Computed values

InAlO₃ (C2/m)
functional: r²SCAN+D3(BJ)
heat of formation: -2.51 eV/atom

La₃AlS (Pm3̄m)
functional: HSE06
computed electronic band gap: 0.00 eV

GaAl₂P₃ (I4̄m2), biaxial ε∥ = -2%, (001) plane
functional: HSE06
computed lowest direct band-gap energy E_dir: 2.709 eV

CaSiP2O8 (C2/m)
functional: HSE06
computed lowest direct band-gap energy E_dir: 7.802 eV

rock-salt thallium(I) chloride
functional: PBEsol
length of lattice vector a: 6.327 Å
D_calc: 6.289 g/cm³
average nearest-neighbour interatomic distance: 3.164 Å
expt.: density = 6.37 g/cm³ (NaCl structure); TlCl (Fm-3m): a = 6.3 Å (film)

tetragonal manganese mononitride, under uniaxial strain of +3% in the [110] direction
functional: r²SCAN+rVV10
density of states N(E) averaged over approximately EF ± 0.4 eV: 0.298 states/eV per atom
maximum local spin moment: 3.442 μ_B
axial stress under uniaxial loading (tensile positive): 6.381 GPa
expt.: unstrained MnN (θ, tetragonally distorted rocksalt, I4/mmm): ordered moment = 3.3 μB (for Mn, 298 K, neutron powder diffraction)

Cd3Mg2Te5 (Imm2)
functional: PBEsol
heat of formation: -0.56 eV/atom

Cs₂SrF₄ (I4/mmm)
functional: PBEsol
remark: without LO-TO splitting
ω_max(Γ): 360 1/cm

Ta₃Ni (P4/mmm)
functional: PBEsol
average volume per atom: 15.9 Å³/atom

YSc₃In₂N₆ (P2/m)
functional: WC
hole effective mass mh* harmonically averaged over directions: 0.349 m_0

YAl2 (P6/mmm)
functional: r2SCAN
lowest optical phonon frequency at Γ (imaginary shown as negative): 166.3 1/cm

WRh2Al (P4/mmm)
functional: PBEsol
bulk modulus K: 262 GPa

RuNiAgAl₂ (I4mm), biaxial ε∥ = +2.25%, (001) plane
functional: r²SCAN+rVV10
ΔE vs. the undeformed cell: 10.67 meV per atom
mean biaxial stress (tension positive): 5.594 GPa

Ba₂HfOS₃ (Immm)
functional: MS-PBEl
me*: 0.63 m_0

In₂PbBr₂I₂ (C2/m), biaxial ε∥ = +1.6%, (100) plane
functional: HSE06
computed electronic band gap: 2.03 eV

NaNCO (Cmcm)
functional: HSE06+D3(BJ)
computed lowest direct band-gap energy E_dir: 6.374 eV

BiSb3Te6 (R3m)
functional: SCAN0
computed lowest direct band-gap energy E_dir: 0.967 eV
expt.: BiSb3Te6 (alloy, R-3m): band gap = 0.17 eV (FTIR absorption edge)

sinoite (disilicon dinitride oxide), under uniaxial strain of -0.5% in the [001] direction
functional: r2SCAN
distance from O to its farthest first-shell neighbor: 1.625 Å
avg. transverse strain εT: 0.056 %

Mg₄IrCu (I422), under 10 GPa pressure
functional: AM05
density of states N(E) averaged over approximately EF ± 0.2 eV: 0.211 states/eV per atom

half-Heusler TaCoSn
functional: r2SCAN
hole effective mass mh* harmonically averaged over directions: 1.196 m_0
VRH shear modulus G: 94.81 GPa
Hill-averaged Young's modulus: 242.1 GPa
elastic stiffness constant C11: 334.9 GPa
elastic stiffness constant C12: 103.7 GPa

Sc3In2Al (P4/mmm)
functional: PBEsol
remark: without LO-TO splitting
ω_max(Γ): 282 1/cm

ordered Sc₂S₂Te₀.₅Se₀.₅ (C2/m)
functional: PBEsol
bulk modulus K: 56 GPa

CuBiOTe (P4/nmm), under uniaxial strain of +1.5% in the [100] direction
functional: HSEsol+SOC
computed electronic band gap: 0.16 eV
expt.: unstrained CuBiOTe (P4/nmm): band gap = 0.4 eV (optical measurement)

GaAl₂PAs₂ (I4̄m2), under uniaxial strain of -2% in the [001] direction
functional: GFN1-xTB (tight binding)
average volume per atom: 22.0 Å³/atom